Computed values

Task: estimate the r²SCAN result for La2PtCuAl4 (space group No. 38).
Answer: heat of formation -0.74 eV atom⁻¹

Q: What does SevenNet-0 (machine-learned potential) give for CSi5 (space group No. 155)?
A: The average volume per atom is 16.4 Å³/atom.

Task: estimate the GGA-PBEsol result for ordered Mg0.75Zn0.25O (space group No. 47) (+2% biaxial strain in the (100) plane, other dimensions held).
Answer: E(ε) − E(0) 8.808 meV atom⁻¹ and half-trace of the in-plane stress tensor (compression negative) 7.551 GPa

Q: What does r²SCAN give for gray tin (Sn)?
A: The average volume per atom is 35.4 Å³/atom.
As measured, it has a volume of 34.19 Å³/atom (diffraction).

Task: estimate the PET-OMAD-S (machine-learned potential) result for La8Pt2Se2TeS3 (space group No. 12) (-1.5% biaxial strain in the (100) plane).
Answer: E(ε) − E(0) 6.548 meV atom⁻¹ and half-trace of the in-plane stress tensor (compression negative) -2.727 GPa

Q: What does GGA-PBEsol give for cubic Ba2BiTaO6 (space group Fm-3m)?
A: The m_h* (harmonic average over directions) is 0.352 mₑ.

Q: What does HSE06 give for PbAg2GeO4 (space group No. 23) (at 8 GPa)?
A: The calculated smallest direct gap is 2.593 eV and the m_h* (harmonic average over directions) is 0.822 mₑ.

Q: What does PET-OMat-S (machine-learned potential) give for monoclinic AgSbS2 (space group No. 15) (started as Cc)?
A: The relative energy E_rel (reference: C2/c structure) is -0.350 meV atom⁻¹.

Task: estimate the GGA-PBEsol result for Ba3CaSn2O9 (space group P-3m1) (-3% biaxial strain in the (10-10) plane).
Answer: density of states within about 0.4 eV of the Fermi energy 0.796 states/eV per atom, E(ε) − E(0) 15.82 meV atom⁻¹ and half-trace of the in-plane stress tensor (compression negative) -5.501 GPa

Q: What does r²SCAN give for PdZn8 (space group I4/mmm)?
A: The density of states within about 0.2 eV of the Fermi energy is 0.225 states/eV per atom.

Q: What does HSE06 give for ZrCo2Al (space group No. 123) (P4/mmm order with 33% unlike pairs) (remark: doubtful: it includes the strain energy of another functional's geometry)?
A: The energy relative to the ordered Fm-3m structure is 400.0 meV atom⁻¹.

Q: What does r²SCAN give for NbCo2Al (space group No. 123)?
A: The bulk modulus B_0 is 210 GPa.

Task: estimate the HSE06 result for NbRu2Al (space group No. 225) (remark: doubtful: it includes the strain energy of another functional's geometry).
Answer: heat of formation -0.95 eV atom⁻¹

Q: What does SevenNet-0 (machine-learned potential) give for HgMn2Zn2STe4 (space group P1)?
A: The average volume per atom is 29.6 Å³/atom.

Q: What does r²SCAN give for Nb5Ir (space group Cmmm) (at 12 GPa)?
A: The density of states within about 0.2 eV of the Fermi energy is 0.532 states/eV per atom.

Task: estimate the GGA-PBEsol result for CoCuO4 (space group No. 65).
Answer: magnetic moment 0.30 Bohr magnetons per atom